First-principles data

Q: What does hybrid DFT (HSE06) give for As substituting for O (next to 4 Al) in MgAl2O4 (Cmcm) (1 in 40)?
A: The unit-cell edge length a is 2.821 Å, the lattice parameter b is 9.329 Å, the c lattice constant is 9.430 Å, the average distance from the impurity site to the 4 nearest atoms is 2.269 Å and the change in average atomic volume is 4.396 %.

Task: estimate the DFT (r2SCAN) result for the $\mathrm{Al_{In}}$ defect in Ti$_3$InN (titanium indium nitride) (Pm$\bar{3}$m, #221) (1/8 substitution).
Answer: unit-cell edge length a 4.173 Å, average distance from the impurity site to the 12 nearest atoms 2.853 Å and change in average atomic volume -0.539 %

Task: estimate the DFT (r2SCAN) result for the $\mathrm{Ni_{Ga}}$ defect (3-fold site) in FeGa$_3$ intermetallic (P4$_2$/mnm, #136) (1/24 substitution) (remark: doubtful).
Answer: unit-cell edge length a 6.136 Å, c lattice constant 6.617 Å, average distance from the impurity site to the 3 nearest atoms 2.539 Å and change in average atomic volume 0.268 %

Task: estimate the DFT (r2SCAN) result for Mg2Sc3Pt3 (P63/mcm).
Answer: unit-cell edge length a 7.997 Å and c lattice constant 5.473 Å

Task: estimate the DFT (r2SCAN) result for Ru$_3$CuAl$_4$ intermetallic (P4/mmm, #123).
Answer: unit-cell edge length a 4.192 Å and c lattice constant 5.994 Å

Q: What does DFT (r2SCAN) give for Na substituting for Ge in beta-MoGe2 (I4/mmm) (1 in 18)?
A: The unit-cell edge length a is 3.313 Å, the c lattice constant is 8.327 Å, the average distance from the impurity site to the 10 nearest atoms is 2.799 Å and the change in average atomic volume is 1.293 %.

Q: What does DFT (r2SCAN) give for the $\mathrm{As_{C}}$ defect (next to 1 Si) in SnSi$_4$C$_3$Ge$_2$ (P3m1, #156) (1/9 substitution)?
A: The unit-cell edge length a is 3.552 Å, the c lattice constant is 14.86 Å, the mean distance between the dopant and the closest atom is 2.308 Å and the change in average atomic volume is 5.066 %.

Q: What does DFT (r2SCAN) give for the $\mathrm{As_{Sn}}$ defect (5-fold site) in Ba$_3$Au$_8$Sn$_3$ intermetallic (P$\bar{1}$, #2) (1/6 substitution)?
A: The unit-cell edge length a is 4.727 Å, the lattice parameter b is 9.340 Å, the c lattice constant is 9.359 Å and the change in average atomic volume is -0.840 %.

In the lab, SiC (Cmc21) shows a = 3.078, b = 5.335, c = 15.122 Å (292 K, diffraction, on the paper's own axes). In the lab, SiC (α, P63mc) shows a density of 3190 kg/m³ (ceramic).
Task: estimate the DFT (r2SCAN) result for SiC (Cmc2$_1$, #36).
Answer: unit-cell edge length a 3.078 Å, lattice parameter b 5.330 Å, c lattice constant 15.10 Å, D$_{calc}$ 3.225 g/cc, average nearest-neighbor distance 1.884 Å and mean separation ⟨d⟩ between silicon and its 4 closest neighbors 1.886 Å

Q: What does r2SCAN+D3(BJ) give for the $\mathrm{Sn_{Se}}$ defect (site 1 of 2) in epsilon-GaSe (1/16 substitution)?
A: The unit-cell edge length a is 3.745 Å, the c lattice constant is 16.43 Å, the average distance from the impurity site to the 3 nearest atoms is 2.781 Å and the change in average atomic volume is 1.660 %.

Task: estimate the DFT-PBEsol result for C substituting for N (site 5 of 7) in Hf5ZrVN7 (R3m) (4.76% C) (remark: doubtful).
Answer: unit-cell edge length a 3.167 Å, c lattice constant 53.72 Å, average distance from the impurity site to the 6 nearest atoms 2.249 Å and change in average atomic volume 0.534 %

Q: What does DFT (r2SCAN) give for the $\mathrm{La_{Sr}}$ defect (5-fold site) in Sr$_5$InGa$_5$ intermetallic (P$\bar{6}$m2, #187) (1/15 substitution)?
A: The unit-cell edge length a is 5.790 Å, the c lattice constant is 10.53 Å, the average distance from the impurity site to the 5 nearest atoms is 3.251 Å and the change in average atomic volume is -0.901 %.

Task: estimate the DFT (r2SCAN) result for Cd6Zn2S2AsSe5 (P3m1) (far pair).
Answer: unit-cell edge length a 8.300 Å, c lattice constant 14.10 Å and minimum As–As separation 6.012 Å

Q: What does r2SCAN+D3(BJ) give for Zr$_2$Sn$_3$S$_7$Se$_3$ (P1, #1)?
A: The unit-cell edge length a is 3.710 Å, the lattice parameter b is 8.836 Å and the c lattice constant is 11.52 Å.

Task: estimate the DFT (r2SCAN) result for the $\mathrm{Ge_{As}}$ defect (site 2 of 2) in Ga$_6$P$_3$As$_2$Sb (Cm, #8) (1/6 substitution).
Answer: unit-cell edge length a 13.29 Å, lattice parameter b 3.954 Å, c lattice constant 11.34 Å, average distance from the impurity site to the 4 nearest atoms 2.397 Å and change in average atomic volume -0.007 %

Q: What does DFT (r2SCAN) give for the $\mathrm{In_{Al}}$ defect (6-fold site) in Pt$_2$Al$_3$ intermetallic (P$\bar{3}$m1, #164) (1/27 substitution)?
A: The unit-cell edge length a is 4.234 Å, the c lattice constant is 5.189 Å, the average distance from the impurity site to the 6 nearest atoms is 2.684 Å and the change in average atomic volume is 1.190 %.